- BeAg2Cl4 (I-42m): PET-OMAD-S (machine-learned potential) atomic volume 24.7 A^3/atom
- orthorhombic Sr3AsSb (Pmmn): r²SCAN atomic volume 35.8 A^3/atom
- tetragonal AgBiOS (P4/nmm): SevenNet-l3i5+D3(BJ) (machine-learned potential) atomic volume 17.5 A^3/atom
- trigonal PdAuSb2 (P-3m1): MACE-MPA-0 (machine-learned potential) atomic volume 22.8 A^3/atom
- tetragonal Li2PtF6 (P42/mnm): r²SCAN atomic volume 10.8 A^3/atom; vs experiment: volume = 10.93 Å³/atom (150 K, diffraction)
- trigonal SiGeBi2Te6 (P31m): LDA atomic volume 31.7 A^3/atom
- hexagonal Ca3Au2AgIn3 (P-62m): r²SCAN atomic volume 23.7 A^3/atom
- Ti3Ta2NbGeSi2 (Amm2): HISS+SOC atomic volume 15.7 A^3/atom
- orthorhombic TiTa2NbO8 (Pmm2): optB88-vdW (remark: doubtful: it relaxed to a cell whose proportions differ from the given one's by over 8%) atomic volume 16.9 A^3/atom
- monoclinic PtPd6Au2 (C2/m): PBEsol atomic volume 15.1 A^3/atom
- orthorhombic TiNb5 (Cmmm): r²SCAN atomic volume 17.8 A^3/atom
- monoclinic HfTiNb2Co2Si4 (Cm): HSE06 atomic volume 14.1 A^3/atom
- tetragonal HfTi4Zn5 (P4/mmm): PBEsol atomic volume 15.4 A^3/atom
- tetragonal Sc2Rh4ZnGa (P4/mmm): PET-MAD-S 1.6 (machine-learned potential) atomic volume 14.8 A^3/atom
- orthorhombic MgH2OCl2 (Pnma): MACE-MPA-0+D3(BJ) (machine-learned potential) atomic volume 15.3 A^3/atom
- tetragonal V5Mo4Rh (P4/mmm): MACE-MPA-0 (machine-learned potential) atomic volume 14.4 A^3/atom
- tetragonal HoAu2 (I4/mmm): r²SCAN atomic volume 21.1 A^3/atom; vs experiment: volume = 20.15 Å³/atom (diffraction)
- tetragonal Ta4W (I4/m): r²SCAN atomic volume 17.6 A^3/atom
- monoclinic Pd2ZnSi2 (C2/m): PBEsol atomic volume 15.7 A^3/atom
- monoclinic LaYTa2O8 (C2): PBEsol atomic volume 12.8 A^3/atom
- orthorhombic MoWGa4Sb2O16 (Immm): PBEsol atomic volume 10.9 A^3/atom
- rhombohedral NiF3 (R-3): r²SCAN atomic volume 10.6 A^3/atom
- Fe2Co3Pd3 (P3m1): SevenNet-0 (machine-learned potential) atomic volume 13.3 A^3/atom
- tetragonal CdGeAs2 (P-4m2): PET-OMAD-S (machine-learned potential) atomic volume 25.2 A^3/atom
- AgAu3Sn4Sb4 (P-43m): HSE06 atomic volume 26.2 A^3/atom
- orthorhombic BaSr3O4 (Amm2): optPBE-vdW atomic volume 24.2 A^3/atom
- tetragonal Zr2MnCu (P4/mmm): PBEsol atomic volume 16.2 A^3/atom
- Nb4W3Mo4 (C2/m): PBEsol atomic volume 16.1 A^3/atom
- L12 FePd3: PBEsol atomic volume 14.0 A^3/atom
- monoclinic NiAuSn4 (P21/c): PBEsol atomic volume 22.5 A^3/atom
- monoclinic MnPt5 (C2/m): r2SCAN+rVV10 (remark: not the ground state) atomic volume 15.0 A^3/atom
- Cd3STe2 (P3m1): PET-OMAD-S (machine-learned potential) atomic volume 30.9 A^3/atom